tin selenide Sn₅Se₄ (space group P2₁/c, no. 14), compare: mixture by RPBE => V0 (RPBE) 33.23 Å3/atom, RPBE enthalpy of formation ΔHf at 0 K -0.266 eV per atom
Ca-Rh-Zn compound Ca₂Rh₃Zn (space group R-3m, no. 166), (0001) facet by DFT (r2SCAN) => surface energy per unit area 1.31 J/m2
thorium silver zinc silicide Th₂AgZnSi₂ (space group P-6m2, no. 187) by r2SCAN+rVV10 => E_form -0.59 eV per atom
barium palladium selenide BaPd₂Se₄ (space group P2₁/m, no. 11) by DFT (r2SCAN) => bulk modulus B 42 GPa
Ruddlesden-Popper ZrBa₂O₄, Y_Zr by r2SCAN, against HSE06's band edges => acceptor energy level EA measured from the top of the valence band 0.88 eV, ionization energy of the deepest defect level, measured from the nearer band edge 0.88 eV
CrGa4 (space group Im-3m) by DFT (r2SCAN) => bulk modulus B 101 GPa
CuHg2BS4 (space group I-4) by DFT (r2SCAN) => density 6.52 g/cm³, energy above the convex hull of competing phases 34 meV atom⁻¹, cohesive energy 3.16 eV per atom
La₃Sb₅O₁₂ (space group I-43m, no. 217), Ca_Sb by r2SCAN, against HSE06's band edges => EC − ED 2.98 eV, acceptor energy level EA measured from the top of the valence band 1.33 eV
FeZnGe₂O₆ (space group C2/c, no. 15) by r2SCAN+U (on a learned potential's structures, which DFT didn't relax again where its forces were small, with any size correction from that potential's own relaxations) => interstitial Cu migration barrier along the lowest-energy path 1.095 eV
Cu2MgSiS4 (space group I-42m) by r2SCAN+rVV10 (remark: with most of the surface rearranged) => elongation ratio of the Wulff shape 1, flatness of the equilibrium crystal shape 1.31, relative area of the most exposed facet family in the Wulff construction 28 %, average surface energy of the equilibrium crystal shape 0.77 J/m2, formation energy of a 5 nm nanoparticle -0.734 eV per atom, sphericity of the Wulff shape 0.95
suolunite (Ca2Si2O5(OH)2·H2O) (space group Fdd2) by an estimate of Ce³⁺'s light (r2SCAN+U ΔSCF and a learned potential's force constants, scaled to measurement) => predicted energy of the 5d–4f luminescence of Ce³⁺ 3.51 eV
Zr54Os17 (space group Immm), (010) surface by DFT (r2SCAN) => surface energy per unit area 1.94 J/m2
Li-Pd-Cu compound Li₃PdCu₃ (space group P6₃/m, no. 176) by DFT (r2SCAN) => magnetic moment per atom 0.00 μB/atom
L12-ordered PtFe₃, (111) facet by RPBE => RPBE-calculated hydrogen adsorption energy ΔE_H* -0.52 eV
strontium yttrium oxide SrY₂O (space group R-3m, no. 166) by DFT (r2SCAN) => E_form of the lowest-energy stoichiometric antisite pair 0.24 eV
strontium silver antimonide SrAgSb (space group P6₃/mmc, no. 194), (0001) facet by DFT (r2SCAN) => surface energy per unit area 0.80 J/m2
LuScO3 (space group P63cm) by DFT (r2SCAN) => density 6.89 g/cm³, energy above the convex hull of competing phases 45 meV atom⁻¹, cohesive energy 7.19 eV per atom
Y2MnOs3 (space group P63/mmc) by DFT (r2SCAN) => stabilization energy of the lowest collinear or noncollinear state relative to the ferromagnet 60 meV per magnetic atom
Na2ZnS2 (space group Ibam) by the study of doping limits (r2SCAN, against HSE06's band edges) => depth of the n-type pinning level below the bottom of the conduction band 0.75 eV, EF − EV at the p-type doping limit 0.27 eV, max(n-type doping limit below CBM, p-type doping limit above VBM) 0.75 eV
magnesium cadmium sulfide Mg₂CdS₃ (space group Fdd2, no. 43) by the study of doping limits (r2SCAN, against HSE06's band edges) => depth of the n-type pinning level below the bottom of the conduction band -0.23 eV, EF − EV at the p-type doping limit 0.40 eV, max(n-type doping limit below CBM, p-type doping limit above VBM) 0.40 eV
Ba3CoO5 (space group I4/mcm) by hybrid DFT (HSE06) (remark: the magnetic order is undecided) => largest site-resolved magnetic moment 3.04 μB, magnetization 0.00 T, energy advantage of parallel spin alignment over the best alternative arrangement 0.0 meV per magnetic atom
silver gallium aluminum oxide Ag₂GaAlO₄ (space group P-3m1, no. 164), (10-10) facet by DFT (r2SCAN) => ionization potential (IP) 5.48 eV
CeB4 (space group P4/mbm) by r2SCAN+rVV10 => mean atomic volume 10.4 Å3/atom; vs expt.: volume = 10.64 Å³/atom (diffraction)
Be2Ge2AsP3 (space group C2), (30-1) surface by the study of adsorption in HSE06 (starting from r2SCAN's structures) => ΔE_O* (HSE06) -0.17 eV